{"formula": "Sn2Pt2S7Se", "sg": "Cm", "case": "-2% uniaxial strain along [010]", "xc": "PET-OMAD-S (machine-learned potential)", "energy relative to the unstrained cell [meV/atom]": 1.899, "uniaxial stress, positive in tension [GPa]": -1.393}
{"formula": "Y2AlN3", "sg": "R3", "xc": "DFT (PBEsol)", "remark": "doubtful", "hole mass (harmonic mean over directions) [m_e]": 0.887}
{"formula": "Cs2IBr", "sg": "P4/mmm", "xc": "PET-MAD-S 1.6 (machine-learned potential)", "remark": "without LO-TO splitting", "highest zone-center phonon frequency [cm-1]": 82}
{"formula": "Ge3Br2I4", "sg": "P-3m1", "case": "+2% biaxial strain in the (0001) plane", "xc": "DFT (LDA)", "computed band gap [eV]": 1.1}
{"formula": "Y2CdP2Br2", "sg": "R3m", "xc": "DFT (r2SCAN)", "formation energy [eV/atom]": -1.4}
{"formula": "Mn3Co3Pt2", "sg": "P4mm", "case": "+2% biaxial strain in the (001) plane, other dimensions held", "xc": "rVV10", "remark": "not the ground state", "net magnetic moment [μB/atom]": 2.1}
{"formula": "ZrNbN2", "sg": "P-6m2", "case": "+1.5% biaxial strain in the (0001) plane", "xc": "SevenNet-l3i5 (machine-learned potential)", "energy relative to the unstrained cell [meV/atom]": 8.251, "mean in-plane stress, positive in tension [GPa]": 7.449}
{"formula": "Hf2Cr3N5", "sg": "I4/mmm", "xc": "DFT (PBE)", "remark": "not the ground state", "net magnetic moment [μB/atom]": 0.8}
{"formula": "stannite Cu2ZnGeSe4", "case": "-1.5% biaxial strain in the (001) plane", "xc": "DFT (PBEsol)", "strain normal to the (001) plane [%]": 1.861}
{"formula": "HfTiTa2Si8", "sg": "Pm", "case": "-1.2% biaxial strain in the (001) plane", "xc": "DFT (PBE)", "computed band gap [eV]": 0.0}
{"formula": "NaLaHf2O6", "sg": "P4/mmm", "xc": "SevenNet-0 (machine-learned potential)", "elastic constant C44 [GPa]": 61.46, "Poisson's ratio (Hill average)": 0.299, "longitudinal speed of sound in a polycrystal [km/s]": 6.128, "transverse speed of sound in a polycrystal [km/s]": 3.283, "elastic Debye temperature [K]": 454.4}
{"formula": "CsCl-type CsI", "sg": "Pm-3m", "case": "at 8 GPa", "experiment": "CsI (Pm-3m) at ambient pressure: volume 47.62 Å³/atom (diffraction)", "xc": "SCAN", "volume [Å³/atom]": 36}